r2SCAN gives PbWO<sub>3</sub>(SeO<sub>3</sub>) (No. 2) an atomic volume of 14.8 Å³ per atom. r2SCAN gives FeHC5O4 (C2/m) an atomic volume of 10.1 Å³ per atom. When it is measured, the volume is 10.33 Å³/atom (293 K, diffraction). r2SCAN+rVV10 predicts that C28H46Li2N4 (P-1) has an atomic volume of 8.4 Å³ per atom. r2SCAN predicts that Ca<sub>2</sub>Mn<sub>2</sub>C<sub>2</sub>N (No. 12) has an atomic volume of 13.5 Å³ per atom. r2SCAN predicts that YCr<sub>6</sub>P<sub>4</sub> (No. 187) has an atomic volume of 14.4 Å³ per atom. r2SCAN predicts that YbPd<sub>2</sub>SiP (No. 107) has an atomic volume of 16.6 Å³ per atom. r2SCAN gives CaBe2Ge2-type GdIr<sub>2</sub>Si<sub>2</sub> an atomic volume of 16.7 Å³ per atom. r2SCAN gives VMnCoGa (No. 215) an atomic volume of 12.3 Å³ per atom. r2SCAN predicts that Sc<sub>2</sub>NiP<sub>2</sub> (No. 194) has an atomic volume of 16.3 Å³ per atom. r2SCAN+U predicts that Ag<sub>2</sub>CuNpO<sub>6</sub> (No. 12) has an atomic volume of 13.2 Å³ per atom. r2SCAN gives RbHgF<sub>2</sub> (No. 6) an atomic volume of 23.1 Å³ per atom. r2SCAN predicts that Y<sub>3</sub>RuIn<sub>3</sub>Si<sub>2</sub> (No. 189) has an atomic volume of 21.7 Å³ per atom.